AuPF<sub>6</sub> (Fm-3m) was studied in DFT (r2SCAN), where its mass per unit volume equals 4.066 g/cc, its average distance from each atom to its closest neighbor equals 1.730 angstrom, its a-axis lattice constant equals 8.235 angstrom and its mean P-site bond distance (CN = 6) equals 1.620 angstrom.

Within DFT (PBEsol), europium oxybromide (R-3m) is found to have a mass per unit volume of 6.335 g/cc, an average distance from each atom to its closest neighbor of 2.527 angstrom, an a-axis lattice constant of 3.883 angstrom, a lattice parameter c of 29.86 angstrom and a mean Br-site bond distance (CN = 10) of 3.453 angstrom. When EuOBr (P4/nmm) is measured, the density is 6.67 g/cm³.

ZnHg<sub>3</sub>Mg<sub>2</sub>S<sub>6</sub> (P3m1) was studied in PET-OMat-S (machine-learned potential), where its volume equals 24.5 A^3/atom.

TiSnPb<sub>2</sub>O<sub>6</sub> (P4/mmm) was studied in DFT (r2SCAN), where its hole conductivity effective mass (directional harmonic mean) equals 0.516 mₑ and its median ħω of optical transitions equals 6.183 eV.

Within DFT (PBEsol), NiCrSi (Pnma) (moments alternating up-down-up-down) is found to have a net magnetization of 0.00 Bohr magnetons per atom.

Within MACE-MPA-0 (machine-learned potential), Ni<sub>3</sub>Co<sub>2</sub>Si<sub>10</sub> (Immm) (biaxial ε<sub>∥</sub> = +1.2%, (001) plane) is found to have a strain-induced change in total energy of 3.248 meV per atom and an average in-plane stress (σ<sub>xx</sub> + σ<sub>yy</sub>)/2 (tensile > 0) of 3.191 GPa.

Within rSCAN, WTaTe4 (Cmm2) is found to have a mean density of states in a window of roughly ±0.2 eV centred on E<sub>F</sub> of 0.495 states/eV per atom.

Within DFT (PBEsol), Ag<sub>5</sub>Ni<sub>2</sub>RuTi<sub>2</sub> (P4/mmm) is found to have a net magnetization of 0.16 Bohr magnetons per atom.

Ni<sub>5</sub>Mn (C2/m) was studied in MACE-MPA-0 (machine-learned potential), where its Hill-averaged shear modulus G<sub>H</sub> equals 88.53 GPa, its isotropic Young's modulus in the Voigt–Reuss–Hill (VRH) scheme equals 227.8 GPa, its isotropic Poisson ratio (VRH) equals 0.286, its v<sub>L</sub> (polycrystal) equals 5.877 km/s, its transverse elastic wave velocity in the polycrystal equals 3.215 km/s and its Debye temperature from elastic constants equals 476.2 K.

Within DFT (r2SCAN), Ni<sub>2</sub>Ba<sub>3</sub>O<sub>6</sub> (I4/mmm) (biaxial ε<sub>∥</sub> = -2.4%, (100) plane) is found to have a net magnetization of 0.18 Bohr magnetons per atom.

Within TM, Nb2Co2GaBi (I-42d) is found to have a calculated minimum direct energy gap of 0.956 eV.

Within r2SCAN+SOC, hexagonal tungsten carbide (P-6m2) (-2.4% uniaxial strain parallel to [1-100]) is found to have a volume of 10.3 A^3/atom. Measurements on unstrained WC (P-6m2) find a volume of 10.38 Å³/atom (300 K, diffraction).

Within DFT (LDA), Pd<sub>6</sub>MnV (P4/mmm) (10 GPa) is found to have a net magnetization of 0.58 Bohr magnetons per atom.

monoclinic Pt<sub>3</sub>Si (biaxial ε<sub>∥</sub> = -2%, (100) plane) was studied in DFT (PBEsol), where its volume equals 14.4 A^3/atom.

Within DFT (r2SCAN), Ga<sub>3</sub>In<sub>2</sub>P<sub>4</sub>Sb (R3m) (-4.5% strain along the [11-20] axis, no transverse cell relaxation) is found to have a strain-induced change in total energy of 21.36 meV per atom and a tension-positive uniaxial stress of -6.450 GPa.

Pb<sub>3</sub>HgSe<sub>2</sub>Te<sub>2</sub> (Cmmm) was studied in GFN1-xTB (tight binding) (remark: without LO-TO splitting), where its maximum zone-center phonon frequency (no LO-TO splitting) equals 178 cm^-1.